rVV10 gives a nanosheet of CrH$_{2}$O$_{2}$ (Cmc2$_{1}$) (2-layer-thick film) (remark: not the ground state) a net spin moment of 0.80 μ_B/atom.
DFT-PBE predicts that a (11-20)-oriented C$_{2}$PbSi surface (R3m) (film thickness 5.1 Å) has an average distance from each atom to its closest neighbor of 1.868 Å, a slab thickness between the outermost nuclei of 4.087 Å and a smallest interatomic separation of 1.461 Å.
DFT-PBE predicts that a (11-20)-oriented K$_{4}$P$_{2}$Zn surface (R-3m) (film thickness 11.3 Å) has a calculated energy band gap of 0.56 eV.
DFT (LDA) gives a (010)-oriented ordered Zr$_{0.5}$Ti$_{0.5}$Ge surface (Amm2) (film thickness 5.8 Å) an E$_{surf}$ of 1.85 J m-2.
SevenNet-0 (machine-learned potential) gives a neutral N vacancy in LiSiNO (Pca21) (32-atom cell, from the pure elements) an E$_{f}$ of 5.10 eV.
DFT (LDA) predicts that a (001)-oriented HfO$_{4}$W surface (P2$_{1}$/c) (film thickness 10.2 Å) has an average distance from each atom to its closest neighbor of 1.925 Å, a slab thickness between the outermost nuclei of 9.190 Å and a smallest interatomic separation of 1.783 Å.
PET-OMat-S (machine-learned potential) predicts that cristobalite-like GeSe$_{2}$ (I-42d) has an E$_{f}$ of -0.26 eV per atom. Experimentally, GeSe2 (phase not stated) has a formation enthalpy of -90 kJ/mol, or -0.311 eV/atom (298 K).
DFT (r2SCAN) gives the (100) surface of Ir2NiSi6 (I4/mmm) (3.9 Å film) (remark: doubtful) an average DOS within approximately ±0.2 eV of the Fermi level of 0.397 states/eV per atom.
DFT (LDA) gives a neutral missing O atom (v$_\text{O}$) in cubic perovskite BaO$_{3}$Ti (40-atom host supercell, chemical potentials taken from the elemental phases) an E$_{f}$ of 5.62 eV.
PET-OMAD-S (machine-learned potential) predicts that a neutral Au self-interstitial (Au$_\text{i}$) in AuGaSc$_{2}$Te$_{5}$ (P3m1) (36-atom host supercell, chemical potentials taken from the elemental phases) (remark: doubtful: it includes the strain energy of another functional's geometry) has an E$_{f}$ of -0.51 eV.
DFT-PBEsol predicts that a (110)-oriented Al$_{2}$CoCu surface (P4/mmm) (film thickness 10.1 Å) has an average DOS within approximately ±0.2 eV of the Fermi level of 0.487 states/eV per atom and a highest spin magnetic moment among all atomic sites of 0.486 μ_B.
DFT (r2SCAN) predicts that mohite (Cu$_{2}$S$_{3}$Sn) has a lattice parameter along the a axis of 6.641 Å, a b of 11.50 Å, a length of lattice vector c of 6.663 Å, a volumetric mass density of 4.740 g/cm³, an average distance from each atom to its closest neighbor of 2.313 Å and a conventional-cell β of 109.7 deg. Measurements on it find a = 6.653, b = 11.537, c = 6.665 Å (single crystal, single-crystal X-ray diffraction, on the paper's own axes) and a density of 4.708 g/cm³ (monoclinic, single crystal, X-ray density).
DFT-PBEsol predicts that Ta2TiNbB4 (P2/m) has an average DOS within approximately ±0.4 eV of the Fermi level of 0.243 states/eV per atom.
DFT-PBEsol predicts that a (11-20)-oriented CoNiSi$_{4}$ surface (R-3m) (film thickness 3.8 Å) (remark: doubtful) has an average DOS within approximately ±0.2 eV of the Fermi level of 0.498 states/eV per atom.
DFT-PBEsol predicts that a (11-20) film of AlB2 (about 8 Å thick, with Mn for the outermost Al) has a workfunction of 5.58 eV.
r²SCAN+SOC gives PbPdRuZn (P4mm) (remark: doubtful: it includes the strain energy of another functional's geometry) an E$_{f}$ of 0.03 eV per atom.
DFT-PBE gives Au at the Ni position (Au$_\text{Ni}$) (site 7 of 8) in ordered Ni$_{2}$Ge$_{0.25}$Si$_{0.75}$ (Pm) (with 6.25% gold) a lattice parameter along the a axis of 5.106 Å, a b of 3.804 Å, a length of lattice vector c of 7.209 Å, an average distance from the dopant site to its 13 nearest neighbors of 2.679 Å and a ΔV$_{atom}$/V$_{atom}$ of 3.216 %.
DFT (LDA) predicts that a neutral missing C atom (v$_\text{C}$) in CGe$_{2}$Si$_{3}$ (Cm) (30-atom host supercell, chemical potentials taken from the elemental phases) (remark: doubtful: it includes the strain energy of another functional's geometry) has an E$_{f}$ of 0.99 eV.
DFT (r2SCAN) predicts that zinc-blende GaSb (F-43m) has a calculated energy band gap of 0.39 eV. Experiment gives GaSb (F-43m) a band gap of 0.7 eV (ZnS type, 298 K).
SevenNet-l3i5 (machine-learned potential) predicts that ordered In$_{0.25}$Ga$_{0.5}$Al$_{0.25}$Sb (Cm) has an incompressibility of 34 GPa.
optB88-vdW predicts that diamond cubic Si (Fd-3m) has an incompressibility of 89 GPa. Experimentally, Si (Fd-3m) has a bulk modulus of 99 GPa (experimental reference value).
WC gives Al at the Cd position (Al$_\text{Cd}$) (next to 4 Se) in ordered CdSe$_{0.75}$Te$_{0.25}$ (Pmm2) (with 25% aluminum) (remark: doubtful) a total spin moment per cell of 0.053 μ_B and a highest spin magnetic moment among all atomic sites of 0.014 μ_B.
WC predicts that MgTe (Fm-3m) has a calculated energy band gap of 0.48 eV. In the lab, MgTe (phase not stated) shows a band gap of 3.49 eV.
DFT (LDA) predicts that ordered ZnSe$_{0.8}$Te$_{0.2}$ (Cm) has a lattice parameter along the a axis of 6.939 Å, a b of 4.007 Å and a length of lattice vector c of 16.51 Å.